First-principles data

When Cs₂PdI₂Br₄ [#139] is calculated with HSE06+D3(BJ) (remark: doubtful: the k-points may have missed a band edge, or a crossing of bands), the calculated band gap is 1.52 eV.
We ran GGA-PBE on a (100)-oriented film of CoNi₃Si₄ (roughly 8 angstroms thick, using the ordered phase's crystallographic axes, outermost silicon atoms replaced by germanium) and found that its calculated band gap is 0.00 eV.
We ran optB88-vdW on W₄S₃O₅ [#8] and found that its calculated band gap is 1.05 eV.
Measurements on BiS2 (C2/m) find an optical gap of 1.1 eV (at an unstated temperature, by UV-Vis-NIR spectroscopy). We ran GGA-PBEsol on BiS₂ [#12] and found that its calculated band gap is 0.89 eV.
In the lab, GeSe (Pnma) shows a band gap of 1.26 eV (nanostructure, 4 layers, diffuse reflectance). We ran HSE06@PBE on a two-dimensional (2D) nanosheet of orthorhombic GeSe (4 layers thick) and found that its calculated band gap is 1.49 eV.
When a two-dimensional (2D) nanosheet of NbWSe₄ [#12] (number of layers: 1) is calculated with r2SCAN+rVV10, the calculated band gap is 0.00 eV.
When Cs2BrCl [R-3m] is calculated with GGA-PBE, the calculated band gap is 4.65 eV.
When a two-dimensional (2D) nanosheet of SnPtS₄ [#10] (2 layers thick) is calculated with HSE06@PBE, the calculated band gap is 2.03 eV.
When a (010)-oriented AgAlSeTe surface [#9] (slab thickness = 13.2 Å) is calculated with HSE06@PBE, the calculated band gap is 2.29 eV.
We ran HSE on a sheet of GeSb2Se2Te2 [R3m] (1 layer) (remark: doubtful: the gap is so narrow that the bands may be crossed or inverted) and found that its calculated band gap is 0.06 eV.
Experiment gives Na3Sb (P63/mmc) a band gap of 1.1 eV (hexagonal, n-type photocathode). We ran GGA-PBE on hexagonal Na3Sb [P63/mmc] and found that its calculated band gap is 0.40 eV.
We ran HSE on a (11-20)-oriented film of ordered Mg₀.₅Zn₀.₅Se (t_film ≈ 8 Å, surface ∥ parent {110}_cubic, outermost Se → O) and found that its calculated band gap is 2.74 eV.